DFT results

Q: What does HISS give for the (010) MgZn4Se4Te surface (Cm, monoclinic) (6.1 Å thin film)?
A: The theoretical direct gap Eg,dir is 3.338 eV.

Q: What does DFT (LDA) give for Ga2PSb (I-42d, tetragonal) (remark: doubtful: the result may owe much to the strain of another method's geometry)?
A: The theoretical direct gap Eg,dir is 0.595 eV.

Q: What does HISS give for the (001) ScSbO4 surface (P21/c, monoclinic) (7.9 Å thin film)?
A: The theoretical direct gap Eg,dir is 4.725 eV.

Q: What does HSE12 give for the (010) LiC2HO2 surface (P-1, triclinic) (14.1 Å thin film)?
A: The theoretical direct gap Eg,dir is 5.212 eV.

Task: estimate the TM result for the (010) MgCdSeTe surface (Cc, monoclinic) (8.8 Å thin film).
Answer: theoretical direct gap Eg,dir 2.209 eV

Task: estimate the hybrid DFT (HSE06) result for the (010) Pb4SnSe2Te3 surface (Cm, monoclinic) (4.4 Å thin film).
Answer: theoretical direct gap Eg,dir 1.847 eV

Task: estimate the DFT (LDA) result for the (100) facet of cesium tetrafluoroantimonate(III) (CsSbF4) (C2, monoclinic) (11.3 Å thin film).
Answer: theoretical direct gap Eg,dir 4.198 eV

Q: What does hybrid DFT (HSE06) give for the (100) surface of In2PAs (Pmn21) (8.5 Å film)?
A: The theoretical direct gap Eg,dir is 1.715 eV.

Q: What does HISS+SOC give for a nanosheet of HfZr2S3Se3 (R3, rhombohedral) (2-layer stack)?
A: The theoretical direct gap Eg,dir is 2.381 eV and the orientationally averaged effective hole mass (harmonic average) is 0.226 m_0.

Task: estimate the HSEsol result for the (010) LiSeAsS surface (Cm, monoclinic) (5.3 Å thin film).
Answer: theoretical direct gap Eg,dir 1.724 eV

Task: estimate the OFR2 result for copper germanium sulfide (Cu2GeS3) (Cmc21, orthorhombic).
Answer: theoretical direct gap Eg,dir 0.546 eV
Measurements on Cu2GeS3 (Cc) find a band gap of 1.59 eV (exciton photoluminescence).

Q: What does HISS give for NaSnF2Cl (P21/m)?
A: The theoretical direct gap Eg,dir is 5.132 eV.

Task: estimate the DFT (PBEsol) result for a (100)-oriented film of Rb2NbO3F (around 10 Å in thickness).
Answer: theoretical direct gap Eg,dir 1.224 eV

Q: What does HSEsol give for SiGe (Pnnm)?
A: The theoretical direct gap Eg,dir is 1.199 eV.

Task: estimate the TASK result for Al5P2AsSb2 (Imm2, orthorhombic).
Answer: theoretical direct gap Eg,dir 1.536 eV

Q: What does hybrid DFT (HSE06) give for the (11-20) SrCaZn2Si2 surface (P-3m1, trigonal) (4.2 Å thin film)?
A: The theoretical direct gap Eg,dir is 0.284 eV.

Task: estimate the hybrid DFT (HSE06) result for the (110) BaGeAs2 surface (I-42d, tetragonal) (7.9 Å thin film).
Answer: theoretical direct gap Eg,dir 1.636 eV

Q: What does DFT (r2SCAN) give for the (11-20) SrCuO6I surface (P312, trigonal) (5.1 Å thin film)?
A: The theoretical direct gap Eg,dir is 0.844 eV.

Task: estimate the HSEsol+SOC result for the (11-20) surface of SrAuBi (P63mc) (7.2 Å film) (remark: doubtful: the k-points may have missed a band edge, or a crossing of bands).
Answer: theoretical direct gap Eg,dir 0.381 eV

Task: estimate the DFT (r2SCAN) result for the (100) KNaLaNbO5 surface (P4/nmm, tetragonal) (8.6 Å thin film).
Answer: theoretical direct gap Eg,dir 3.489 eV

Task: estimate the HISS result for the (11-20) surface of RbNaPb2As2 (P3m1) (4.3 Å film).
Answer: theoretical direct gap Eg,dir 1.454 eV

Q: What does DFT (r2SCAN) give for Pb2Sn2SeTe3 (R-3m)?
A: The theoretical direct gap Eg,dir is 0.455 eV.

Q: What does hybrid DFT (HSE06) give for the (010) ZnGaNO surface (Pmc21, orthorhombic) (11.2 Å thin film)?
A: The theoretical direct gap Eg,dir is 2.708 eV.

Q: What does DFT (r2SCAN) give for the (11-20) CdZn3Se2Te2 surface (P3m1, trigonal) (10.5 Å thin film)?
A: The theoretical direct gap Eg,dir is 1.842 eV.